First-principles data

compound & symmetry & case & method & remark & result & experimental value \\
\hline
RbBaHgBi & F-43m & - & DFT-HSE06 & - & computed largest energy gap near the Fermi level 0.973 eV; computed E$_{LUMO}$ − E$_{HOMO}$ 0.973 eV & - \\
MgHg$_2$Zn$_2$S$_5$ & R3m, No. 160 & O$_{\mathrm{i}}^{×}$ defect, 30-atom supercell & DFT-HSE06 & - & computed largest energy gap near the Fermi level 1.744 eV; computed E$_{LUMO}$ − E$_{HOMO}$ 1.744 eV & - \\
chalcopyrite copper gallium telluride & I$\bar{4}$2d, No. 122 & - & DFT-PBEsol & - & computed largest energy gap near the Fermi level 0.362 eV; computed E$_{LUMO}$ − E$_{HOMO}$ 0.362 eV & band gap 1.23 eV (chalcopyrite) \\
ordered AlAs$_{0.4}$Sb$_{0.6}$ & Cm, No. 8 & P$_{\mathrm{As}}$ defect (site 1 of 2), substituted fraction x = 1/6 & DFT-HSE06 & - & computed largest energy gap near the Fermi level 1.641 eV; computed E$_{LUMO}$ − E$_{HOMO}$ 1.641 eV & - \\
MgP2 & Cmce & - & DFT-HSE06 & - & computed largest energy gap near the Fermi level 1.345 eV; computed E$_{LUMO}$ − E$_{HOMO}$ 1.345 eV & - \\
LuCuO$_2$ & P6$_3$/mmc, No. 194 & Cu$_{\mathrm{Lu}}^{×}$ defect, 32-atom supercell & r2SCAN0 & - & computed largest energy gap near the Fermi level 2.494 eV; computed E$_{LUMO}$ − E$_{HOMO}$ 1.712 eV; net spin magnetization integrated over the cell 2 Bohr magnetons; largest local spin magnetic moment μ$_{spin}$ 1.009 Bohr magnetons & - \\
InGa$_5$Sb$_6$ & P2, No. 3 & Sn$_{\mathrm{Sb}}$ defect (next to 3 Ga and 1 In), substituted fraction x = 1/12 & DFT-HSE06 & - & computed largest energy gap near the Fermi level 0.309 eV; computed E$_{LUMO}$ − E$_{HOMO}$ 0.000 eV & - \\
perovskite rubidium calcium hydride & - & Y$_{\mathrm{Ca}}$ defect, 25% Y doping & DFT-PBEsol & - & computed largest energy gap near the Fermi level 2.597 eV; computed E$_{LUMO}$ − E$_{HOMO}$ 0.000 eV & - \\
Hf$_3$Ti$_2$S$_2$Se$_8$ & C2/m, No. 12 & v$_{\mathrm{Hf}}^{×}$ defect (next to 6 Se), 45-atom supercell & r2SCAN+D3(BJ) & doubtful: the cell, or its vacuum, may be too small for this result & computed largest energy gap near the Fermi level 0.477 eV; computed E$_{LUMO}$ − E$_{HOMO}$ 0.477 eV & - \\
CuHfNS & R-3m & I substituting for S, 1 in 8 & r2SCAN+rVV10 & - & computed largest energy gap near the Fermi level 0.727 eV; computed E$_{LUMO}$ − E$_{HOMO}$ 0.000 eV & - \\
WMo$_3$Se$_6$Te$_2$ & Imm2, No. 44 & v$_{\mathrm{Se}}^{×}$ defect (site 2 of 3), 24-atom supercell & r2SCANh & - & computed largest energy gap near the Fermi level 0.620 eV; computed E$_{LUMO}$ − E$_{HOMO}$ 0.620 eV & - \\
Li2TaBiO6 & R3 & - & HISS & - & computed largest energy gap near the Fermi level 3.786 eV; computed E$_{LUMO}$ − E$_{HOMO}$ 3.786 eV & - \\
rhombohedral BiAlO$_3$ & - & Sb$_{\mathrm{Al}}$ defect, substituted fraction x = 1/8 & DFT-HSE06 & - & computed largest energy gap near the Fermi level 2.253 eV; computed E$_{LUMO}$ − E$_{HOMO}$ 2.253 eV & - \\
BaCaMnTe3 & Cmcm & - & HISS & not the ground state & computed largest energy gap near the Fermi level 2.439 eV; computed E$_{LUMO}$ − E$_{HOMO}$ 2.439 eV; largest local spin magnetic moment μ$_{spin}$ 4.614 Bohr magnetons & - \\
β-Li3TaO4 & C2/c & Sn substituting for Ta, 1 in 4 & DFT-PBEsol & - & computed largest energy gap near the Fermi level 4.239 eV; computed E$_{LUMO}$ − E$_{HOMO}$ 0.000 eV & undoped Li3TaO4 (C2/c): smallest direct gap 4.85 eV (diffuse reflectance) \\
CsAcS$_2$ & R$\bar{3}$m, No. 166 & Cl$_{\mathrm{S}}$ defect, substituted fraction x = 1/14 & DFT-PBEsol & - & computed largest energy gap near the Fermi level 2.506 eV; computed E$_{LUMO}$ − E$_{HOMO}$ 0.000 eV & - \\
beta-ytterbium borate & - & Si$_{\mathrm{B}}$ defect, substituted fraction x = 1/8 & DFT-HSE06 & 4f levels left out; 4f moments left out & computed largest energy gap near the Fermi level 2.899 eV; computed E$_{LUMO}$ − E$_{HOMO}$ 2.709 eV; net spin magnetization integrated over the cell 1 Bohr magnetons; largest local spin magnetic moment μ$_{spin}$ 0.266 Bohr magnetons & - \\
alpha-tellurium dioxide & - & - & DFT-PBEsol & - & computed largest energy gap near the Fermi level 2.858 eV; computed E$_{LUMO}$ − E$_{HOMO}$ 2.858 eV & optical gap 3.75 eV (α) \\
CsTlBr$_4$ (cesium tetrabromothallate(III)) & P2$_1$2$_1$2$_1$, No. 19 & Se$_{\mathrm{Br}}$ defect (site 1 of 4), 6.25% Se doping & DFT (LDA) & - & computed largest energy gap near the Fermi level 0.277 eV & - \\
La3Si2N3O4 & I-4m2 & - & DFT-HSE06 & - & computed largest energy gap near the Fermi level 2.205 eV; computed E$_{LUMO}$ − E$_{HOMO}$ 2.205 eV & - \\
In$_3$AlP$_2$Sb$_2$ & Pm, No. 6 & Cd$_{\mathrm{In}}$ defect (site 3 of 3), substituted fraction x = 1/12 & DFT-HSE06 & - & computed largest energy gap near the Fermi level 0.276 eV; computed E$_{LUMO}$ − E$_{HOMO}$ 0.000 eV & - \\
Ba$_2$LaNbO$_6$ & C2/m, No. 12 & - & DFT-HSE06 & - & computed largest energy gap near the Fermi level 4.601 eV; computed E$_{LUMO}$ − E$_{HOMO}$ 4.601 eV & - \\
Al7P6Sb & R3 & neutral P-on-Sb antisite, 56-atom cell & DFT-HSE06 & - & computed largest energy gap near the Fermi level 2.132 eV; computed E$_{LUMO}$ − E$_{HOMO}$ 2.132 eV & - \\
Na$_3$PuO$_4$ & Fmmm, No. 69 & W$_{\mathrm{Pu}}$ defect, substituted fraction x = 1/4 & HISS & - & computed largest energy gap near the Fermi level 2.428 eV; computed E$_{LUMO}$ − E$_{HOMO}$ 2.428 eV; net spin magnetization integrated over the cell 10 Bohr magnetons; largest local spin magnetic moment μ$_{spin}$ 3.303 Bohr magnetons & - \\
M-type gadolinium tantalate & C2/c, No. 15 & tantalum-site vanadium, substituted fraction x = 1/4 & CAM-B3LYP & - & computed largest energy gap near the Fermi level 7.784 eV; computed E$_{LUMO}$ − E$_{HOMO}$ 7.784 eV; net spin magnetization integrated over the cell 28 Bohr magnetons; largest local spin magnetic moment μ$_{spin}$ 6.943 Bohr magnetons & - \\
AgBi$_2$Se$_3$Cl & P2$_1$/m, No. 11 & I$_{\mathrm{Cl}}$ defect, substituted fraction x = 1/4 & DFT-HSE06 & - & computed largest energy gap near the Fermi level 1.171 eV; computed E$_{LUMO}$ − E$_{HOMO}$ 1.171 eV & - \\
CaMg$_2$S$_3$ & Immm, No. 71 & - & r2SCANh & - & computed largest energy gap near the Fermi level 4.184 eV; computed E$_{LUMO}$ − E$_{HOMO}$ 4.184 eV & - \\
B$_6$P$_5$As & Cm, No. 8 & v$_{\mathrm{P}}^{×}$ defect (site 4 of 5), 24-atom supercell & evGW@r2SCAN & doubtful: the cell, or its vacuum, may be too small for this result & computed largest energy gap near the Fermi level 1.547 eV; computed E$_{LUMO}$ − E$_{HOMO}$ 1.547 eV & - \\
Cd$_5$ZnSe$_2$Te$_4$ & P3m1, No. 156 & - & TASK & - & computed largest energy gap near the Fermi level 1.546 eV; computed E$_{LUMO}$ − E$_{HOMO}$ 1.546 eV & - \\
In2GaP3 & Pmn21 & - & DFT-HSE06 & - & computed largest energy gap near the Fermi level 1.651 eV; computed E$_{LUMO}$ − E$_{HOMO}$ 1.651 eV & - \\
zircon-type LuVO4 & I41/amd & - & mBEEF & - & computed largest energy gap near the Fermi level 3.423 eV; computed E$_{LUMO}$ − E$_{HOMO}$ 3.423 eV & band gap 3.87 eV (luminescence excitation spectra) \\
MgCd$_2$SnO$_4$ & Amm2, No. 38 & Cd$_{\mathrm{Mg}}^{×}$ defect, 32-atom supercell & GW (G0W0 from r2SCAN) & doubtful: a label or description may not fit the structure that was computed & computed largest energy gap near the Fermi level 1.332 eV & - \\